DFT results

Experiment gives unstrained MoS2 (2H, P63/mmc) a hole mass of 0.8 m_e (in the basal plane, 20 K, ARPES).
Task: estimate the PBE+D3(BJ) result for rhombohedral MoS₂ (+1.5% shear, axes [0001] and [112̄0]).
Answer: m_h* (harmonic average over directions) 0.685 m_0, E(ε) − E(0) 0.276 meV/atom and shear stress τ 0.344 GPa

Q: What does SevenNet-0 (machine-learned potential) give for A-Gd₂O₃ (ε = -4.5% along [11̄00], all other strain components zero)?
A: The E(ε) − E(0) is 21.18 meV/atom and the applied uniaxial stress (σ > 0 for tension) is -10.76 GPa.

Q: What does GGA-PBE give for a sheet of CaCdCl4?
A: The conduction band minimum below the vacuum level is 4.00 eV.

Q: What does GGA-PBE give for Ga₂In₂PSbAs₂ [C2, no. 5] ([010] axis strained uniaxially by +0.5%)?
A: The E(ε) − E(0) is 0.112 meV/atom and the applied uniaxial stress (σ > 0 for tension) is 0.289 GPa.